Calculated properties

Crystal  Symmetry  System  experimental value  Functional  Result
Ga2TeSe4  I4/m  -1% uniaxial deformation along [001]  -  DFT-r2SCAN  V/N 26.7 Å³ per atom
V3Mn4Si  R-3m  +1% uniaxial deformation along [1-100]  -  DFT-PBEsol  average DOS within approximately ±0.2 eV of the Fermi level 0.594 states/eV per atom; spin polarization near the Fermi level -43.06 %; largest atomic spin magnetic moment 0.526 Bohr magnetons; elastic strain energy 1.026 meV atom⁻¹; uniaxial normal stress (compression negative) 3.165 GPa
Zn5S2Se2Te  C2/m  -  -  DFT-r2SCAN  Zn-site bond length averaged over the 6 nearest neighbours 2.701 Å
BAl6P2As5  Imm2  (001) plane strained biaxially by -0.5%  -  DFT-PBEsol  effective mass of electrons 0.36 m_e
Ta4RuAu  P4/mmm  -  -  DFT-r2SCAN  average DOS within approximately ±0.2 eV of the Fermi level 0.963 states/eV per atom
VPt3  Pm-3m  +2% biaxial strain in the (001) plane  unstrained VPt3 (Pm-3m): volume 14.49 Å³/atom (diffraction)  CHGNet 0.3.0 (machine-learned potential)  V/N 15.2 Å³ per atom
Cu2Ga4S6IBr  P1  P = 1.5 GPa  -  DFT-HSE06  length of lattice vector a 6.519 Å; unit-cell parameter b 7.378 Å; unit-cell edge length c 7.628 Å; density ρ 4.398 g/cm3; mean nearest-neighbor separation 2.293 Å; min. Ga–1NN distance 2.258 Å
In4SiS4  Cc  +2% uniaxial deformation along [010]  -  DFT-r2SCAN  calculated minimum vertical band gap 0.888 eV